Computed values

fergusonite yttrium niobate, Cd replacing Nb, 1/4 substitution; hybrid DFT (HSE06); computed largest energy gap near the Fermi level 2.516 eV; computed energy gap between occupied and unoccupied states 1.109 eV; cell spin magnetic moment 3 μ_B; maximum atom-resolved spin moment 0.540 μ_B [expt.: undoped YNbO4 (C2/c): band gap = 4.1 eV (powder, absorption edge and luminescence excitation)]
monoclinic GaB₃N₂P₂ (space group Cm), neutral P-site vacancy (next to 2 B), 32-atom host supercell; hybrid DFT (HSE06); electronic DOS in a window of about ±0.4 eV centered on the Fermi energy 0.124 states/eV per atom
hexagonal Ta₂NbN₃ (space group P6̄), Mo replacing Nb, 1/6 substitution; DFT (r2SCAN); energy of substitution 2.44 eV
In3P2As (space group Cc), (010) surface, 12.6 Å film; DFT (r2SCAN); ⟨d_NN⟩ 2.553 Å; height difference between the highest and lowest nuclei in the film 11.11 Å; minimum interatomic distance 2.512 Å
hexagonal LaNi₃Zn₂ (space group P6/mmm), neutral Zn antisite on the La site, 36-atom cell, μ_i = μ_i(pure element); MS-B86bl (remark: doubtful: it includes the strain energy of another functional's geometry); E_f 1.15 eV
monoclinic Pt₅P₂ (space group C2/c); TM (remark: doubtful: it includes the strain energy of another functional's geometry); formation energy -0.36 eV atom⁻¹
tetragonal Zr₂Ge (space group I4/mcm), (101) face, d_slab = 6.2 Å; DFT (r2SCAN); electronic DOS in a window of about ±0.2 eV centered on the Fermi energy 0.919 states/eV per atom
monoclinic BaPdO₃ (space group C2/m), (010) face, d_slab = 5.6 Å; HISS; computed minimum direct energy gap 4.158 eV
CdO, (10-10) film, about 13 Å thick, with S for the outermost O; HSEsol; valence band maximum below the vacuum level 6.02 eV
SrAu₄ZnIn, (100)-oriented film, ~7 Å thick, outermost Au replaced by Cu; hybrid DFT (HSE06) (remark: doubtful); electronic DOS in a window of about ±0.2 eV centered on the Fermi energy 0.276 states/eV per atom
Ti₂InN MAX phase, Ru replacing Ti, 1/16 substitution; DFT (r2SCAN); electronic DOS in a window of about ±0.4 eV centered on the Fermi energy 0.514 states/eV per atom
tetragonal Nb₅Mn₄Ru (space group P4/mmm), (110) face, d_slab = 6.5 Å; hybrid DFT (HSE06) (remark: doubtful: it includes the strain energy of another functional's geometry); γ_surf 1.79 J/m2
triclinic Zr₄I₄BrCl₃ (space group P1); DFT (LDA) (remark: doubtful: the gap is so narrow that the bands may be inverted); hole conductivity effective mass (directional harmonic mean) 0.932 m₀
monoclinic Mg₃RhZn₈ (space group Cm), neutral Zn-site vacancy (site 1 of 4), 36-atom host supercell; DFT (r2SCAN); electronic DOS in a window of about ±0.4 eV centered on the Fermi energy 0.255 states/eV per atom
TaMo2Si4 (space group Amm2); MACE-MPA-0 (machine-learned potential); mean atomic volume 14.2 A^3/atom
triclinic Fe₂NiP (space group P1); DFT (PBEsol) (remark: doubtful: it relaxed to a cell whose proportions differ from the given one's by over 8%); electronic DOS in a window of about ±0.4 eV centered on the Fermi energy 0.805 states/eV per atom; electron spin polarization in an energy window around E_F -21.98 %; maximum atom-resolved spin moment 2.158 μ_B
tetragonal Pd₂Al (space group I4/mmm), (100) face, d_slab = 13.2 Å; hybrid DFT (HSE06) (remark: doubtful); electronic DOS in a window of about ±0.2 eV centered on the Fermi energy 0.354 states/eV per atom
trigonal HgZn₂S₃ (space group P3m1), (112̄0) face, d_slab = 7.8 Å; hybrid DFT (HSE06); computed E_g 2.62 eV
tetragonal TiNb₄Ge₃ (space group I4/mcm), (101) face, d_slab = 6.7 Å; DFT (r2SCAN); ⟨d_NN⟩ 2.641 Å; height difference between the highest and lowest nuclei in the film 5.436 Å; minimum interatomic distance 2.596 Å
orthorhombic V₂TiO₅ (space group Cmcm), (001) face, d_slab = 14.6 Å; r2SCAN+D3(BJ)-ATM; magnetization M 0.50 μB/atom
monoclinic TiSn₂TaSe₆S₂ (space group Pm); r2SCAN+D3(BJ); electronic DOS in a window of about ±0.4 eV centered on the Fermi energy 0.221 states/eV per atom; formation energy referenced to the P2/m phases of TiSn₂TaS₈ and TiSn₂TaSe₈ -6.040 meV/atom
cubic MgPtAgGa (space group F4̄3m), (110) face, d_slab = 6.7 Å; MS-PBEl; computed E_g 0.00 eV
monoclinic In₃GaAl₂P₆ (space group Cm); SCAN+rVV10 (remark: doubtful: it includes the strain energy of another functional's geometry); formation energy -0.46 eV atom⁻¹
trigonal dibarium silicide (space group P31m), Bi replacing Si (3-fold site), 1/9 substitution; DFT (r2SCAN); energy of substitution -1.58 eV